{"compound": "orthorhombic TlNiO₃", "space_group": "Pnma", "method": "PBEsol", "remark": "doubtful", "volume per atom [Å³/atom]": 10.5, "measured": "TlNiO3 (P21/c): volume 10.66 Å³/atom (diffraction)"}
{"compound": "Au8In", "space_group": "C2/m", "system": "(100) surface, 4.3 Å film", "method": "LDA", "remark": "doubtful", "work function [eV]": 5.12}
{"compound": "monoclinic Hg₂ZnSTe₂", "space_group": "Cm", "method": "r2SCAN", "a-axis lattice constant [Å]": 14.62, "b lattice parameter [Å]": 4.361, "c-axis length [Å]": 12.45}
{"compound": "orthorhombic BaIrIn₄", "space_group": "Pmma", "method": "PBEsol", "electronic density of states near the Fermi level (within about 0.4 eV) [states/eV per atom]": 0.375}
{"compound": "Bi3SbS3Te3", "space_group": "Cm", "system": "neutral Te-on-S antisite (next to 3 Bi and 3 Sb), 30-atom cell, from the pure elements", "method": "SevenNet-l3i5+D3(BJ) (machine-learned potential)", "ΔEf [eV]": 0.76}
{"compound": "WMoS2Se2", "space_group": "P-6m2", "system": "Te substituting for S, 1 in 8", "method": "GFN1-xTB (tight binding)", "remark": "doubtful: it relaxed to a cell whose proportions differ from the given one's by over 8%", "calculated largest Eg near the Fermi energy [eV]": 0.762, "calculated E_LUMO − E_HOMO [eV]": 0.762, "measured": "WMoS2Se2 (alloy, P63/mmc): optical gap 1.74 eV (nanostructure, UV-Vis absorbance)"}
{"compound": "monoclinic In₆TeSeF₁₄", "space_group": "Cm", "method": "r²SCAN+D3(BJ)", "remark": "doubtful: it includes the strain energy of another functional's geometry", "ΔH_mix relative to In₃SeF₇ (P3m1) and In₃TeF₇ (P3m1) [meV atom⁻¹]": 0.744}
{"compound": "cubic HfFe₄Pt", "space_group": "F4̄3m", "system": "Ta-for-Hf substitution, 1-in-4 replacement", "method": "HSE06", "electronic density of states near the Fermi level (within about 0.4 eV) [states/eV per atom]": 0.516, "electron spin polarization in an energy window around EF [%]": -30.31, "M_tot per cell [μB]": 41.74, "maximum local spin moment [μB]": 2.889}
{"compound": "In2W3O12", "space_group": "Pbcn", "method": "r²SCAN+D3(BJ)", "calculated VBM–CBM gap [eV]": 5.08}
{"compound": "tetragonal Ti₄FeZn", "space_group": "P4/mmm", "system": "neutral Ti monovacancy (13-fold site), 24-site supercell", "method": "r2SCAN", "electronic density of states near the Fermi level (within about 0.4 eV) [states/eV per atom]": 0.937}
{"compound": "tetragonal SrNbNO₂", "space_group": "I4cm", "system": "(100) face, film 5.5 angstroms in thickness", "method": "PBEsol", "valence band maximum below the vacuum level [eV]": 4.30}
{"compound": "tetragonal V₃Mo₂Pd", "space_group": "P4/mmm", "system": "Nb-for-vanadium substitution (next to 4 Mo, 4 Pd and 6 V), 1-in-12 replacement", "method": "r2SCAN", "electronic density of states near the Fermi level (within about 0.4 eV) [states/eV per atom]": 0.893}
{"compound": "tetragonal HfRhPtAl", "space_group": "I4̄m2", "system": "Ta-for-Hf substitution, 1-in-8 replacement", "method": "r²SCAN+SOC", "electronic density of states near the Fermi level (within about 0.4 eV) [states/eV per atom]": 0.416}
{"compound": "hexagonal Nb₄AuSiC₂", "space_group": "P6̄m2", "system": "(112̄0) face, film 6.3 angstroms in thickness", "method": "HSE06", "electronic density of states near the Fermi level (within about 0.2 eV) [states/eV per atom]": 0.348}
{"compound": "RuCoNi2", "space_group": "P-6m2", "system": "(11-20) surface, 3.8 Å film", "method": "PBEsol", "electronic density of states near the Fermi level (within about 0.2 eV) [states/eV per atom]": 1.732, "electron spin polarization in an energy window around EF [%]": -50.21, "maximum local spin moment [μB]": 1.931}
{"compound": "tetragonal Hf₃TaMn₄", "space_group": "P4/mmm", "system": "(110) face, film 4.4 angstroms in thickness", "method": "PBEsol", "average distance from each atom to its closest neighbor [Å]": 2.498, "geometric slab thickness excluding atomic radii [Å]": 2.385, "minimum atomic pair distance r_min [Å]": 2.417}